Calculated properties

DFT (LDA) run on CaF2-type nickel disilicide, [111] axis strained by +2%, remaining dimensions unchanged (remark: without LO-TO splitting) finished: ω_max(Γ) = 335 cm⁻¹
rev-vdW-DF2 run on CdZnSeTe (space group Pmm2), +2% biaxial strain in the (001) plane, other dimensions held (remark: without LO-TO splitting) finished: ω_max(Γ) = 198 cm⁻¹
MACE-MPA-0 (machine-learned potential) run on La4Y2O9 (space group R3) (remark: without LO-TO splitting) finished: ω_max(Γ) = 505 cm⁻¹
DFT-PBE run on wurtzite gallium mononitride, biaxial ε∥ = +3%, (0001) plane (remark: without LO-TO splitting) finished: ω_max(Γ) = 633 cm⁻¹ [lab value: unstrained GaN (P63mc): highest zone-centre phonon 692 cm⁻¹ (300 K, inelastic x-ray scattering)]
DFT (LDA) run on α-plumbous oxide (space group P4/nmm) (remark: without LO-TO splitting) finished: ω_max(Γ) = 424 cm⁻¹
PET-MAD-S 1.6+D3(BJ) (machine-learned potential) run on 1T-HfS2 (space group P-3m1), -1% biaxial strain in the (0001) plane (remark: without LO-TO splitting) finished: ω_max(Γ) = 329 cm⁻¹ [lab value: unstrained HfS2 (1T, P-3m1): highest zone-centre phonon 340.2 cm⁻¹ (300 K, Raman scattering)]
MACE-MPA-0 (machine-learned potential) run on Mg2STe (space group P3m1) (remark: without LO-TO splitting) finished: ω_max(Γ) = 319 cm⁻¹
MACE-MPA-0+D3(BJ) (machine-learned potential) run on Pb2ZrSnO6 (space group R3m) (remark: without LO-TO splitting) finished: ω_max(Γ) = 744 cm⁻¹